DFT results

NiO [No. 166]; SOGGA; calculated largest energy gap near the Fermi level 0.697 eV; calculated electronic gap between occupied and empty levels 0.697 eV; vs measured: band gap 3.5 eV (4 K, optical reflectivity)
Al2In3PSb4 [No. 8]; r2SCANh; calculated largest energy gap near the Fermi level 1.063 eV; calculated electronic gap between occupied and empty levels 1.063 eV
NbAsO5 [P4/n], Hf substituting for Nb, 1 in 4; HSE06 hybrid DFT; calculated largest energy gap near the Fermi level 3.063 eV; calculated electronic gap between occupied and empty levels 1.870 eV; total spin magnetic moment of the cell 1 μ_B; largest atomic spin magnetic moment 0.710 μ_B
ordered BaS0.25Se0.75 [No. 47]; AM05; calculated largest energy gap near the Fermi level 2.027 eV; calculated electronic gap between occupied and empty levels 2.027 eV
LiNbO3-type ZnTiO3 [R3c], Ca substituting for Zn, 1 in 8; PBE0; calculated largest energy gap near the Fermi level 5.215 eV; calculated electronic gap between occupied and empty levels 5.215 eV; vs measured: undoped ZnTiO3 (R-3): band gap 3.1 eV
low cristobalite (O2Si), neutral vacant O site, 24-atom cell; DD-r2SCANH; calculated largest energy gap near the Fermi level 9.605 eV; calculated electronic gap between occupied and empty levels 9.605 eV; vs measured: undoped O2Si (phase not stated): band gap 9.0 eV (indirect)
CI2Y2 [No. 166], neutral vacant Y site, 35-atom cell; HSE06+D3(BJ) (remark: doubtful); calculated largest energy gap near the Fermi level 0.589 eV
Cu3NbSe3Te [No. 160], substitutional Sb on the Te site, 1 in 4; rVV10; calculated largest energy gap near the Fermi level 0.983 eV; calculated electronic gap between occupied and empty levels 0.000 eV
CsTe2Ti [No. 15]; CAM-B3LYP; calculated largest energy gap near the Fermi level 4.868 eV; calculated electronic gap between occupied and empty levels 4.868 eV; largest atomic spin magnetic moment 1.039 μ_B
MgAg2SiSe4 [I-42m]; r2SCAN50; calculated largest energy gap near the Fermi level 4.285 eV; calculated electronic gap between occupied and empty levels 4.285 eV
CsPSSe2 [No. 71], substitutional Bi on the Se site, 1 in 16; HSE06 hybrid DFT; calculated largest energy gap near the Fermi level 0.997 eV; calculated electronic gap between occupied and empty levels 0.997 eV; total spin magnetic moment of the cell 1 μ_B; largest atomic spin magnetic moment 0.403 μ_B
monoclinic O2Zr, substitutional Gd on the Zr site, 1 in 8; DD-RSH-CAM; calculated largest energy gap near the Fermi level 4.374 eV; calculated electronic gap between occupied and empty levels 1.623 eV; total spin magnetic moment of the cell 6 μ_B; largest atomic spin magnetic moment 6.964 μ_B; vs measured: undoped O2Zr (P21/c): band gap 5.5 eV
Ba3Hf2O7 [No. 139]; HSE06 hybrid DFT; calculated largest energy gap near the Fermi level 5.156 eV; calculated electronic gap between occupied and empty levels 5.156 eV
Mg3O7Zn4 [No. 44], neutral vacant Zn site (site 2 of 2), 28-atom cell; r2SCAN meta-GGA; calculated largest energy gap near the Fermi level 1.834 eV; calculated electronic gap between occupied and empty levels 0.024 eV
AgBC4N4 [No. 215]; MGGAC; calculated largest energy gap near the Fermi level 4.723 eV; calculated electronic gap between occupied and empty levels 4.723 eV
Ag3Se8SnY3 [No. 166], substitutional Pt on the Ag site, 1 in 6; HSE06 hybrid DFT; calculated largest energy gap near the Fermi level 0.418 eV; calculated electronic gap between occupied and empty levels 0.000 eV
Br9Nb2S4Tl5 [No. 12], substitutional In on the Tl site (6-fold site), 1 in 10; r2SCAN+SOC; calculated largest energy gap near the Fermi level 1.921 eV; calculated electronic gap between occupied and empty levels 1.921 eV
ilmenite-type O3SiZn [No. 148], substitutional Cd on the Si site, 1 in 14; HSE06 hybrid DFT; calculated largest energy gap near the Fermi level 3.967 eV; calculated electronic gap between occupied and empty levels 1.293 eV; total spin magnetic moment of the cell 2 μ_B; largest atomic spin magnetic moment 0.234 μ_B
As2Te3 [No. 2], substitutional P on the As site, 1 in 14; PBE0; calculated largest energy gap near the Fermi level 1.038 eV; calculated electronic gap between occupied and empty levels 1.038 eV; vs measured: undoped As2Te3 (amorphous): optical gap 0.87 eV
Ag2CdSSnTe3 [No. 8], substitutional Zn on the Cd site, 1 in 4; mBJ; calculated largest energy gap near the Fermi level 0.498 eV; calculated electronic gap between occupied and empty levels 0.435 eV
wurtzite-derived Mg2N3P; DD-RSH-CAM; calculated largest energy gap near the Fermi level 6.085 eV; calculated electronic gap between occupied and empty levels 6.085 eV; vs measured: band gap 5.0 eV (powder, diffuse reflectance)
cubic perovskite O3SiSr, substitutional Ta on the Sr site, 1 in 7; r2SCAN+D3(BJ) (remark: doubtful: the moment doesn't fit the electron count, so bands are partly filled on this k-mesh); calculated largest energy gap near the Fermi level 3.030 eV; calculated electronic gap between occupied and empty levels 0.000 eV
CaINSr [No. 187], neutral vacant Sr site, 32-atom cell; DD-r2SCANH; calculated largest energy gap near the Fermi level 1.482 eV; total spin magnetic moment of the cell 2 μ_B; largest atomic spin magnetic moment 0.461 μ_B
Al6AsN5 [No. 146]; r2SCAN+D3(BJ); calculated largest energy gap near the Fermi level 2.791 eV; calculated electronic gap between occupied and empty levels 2.791 eV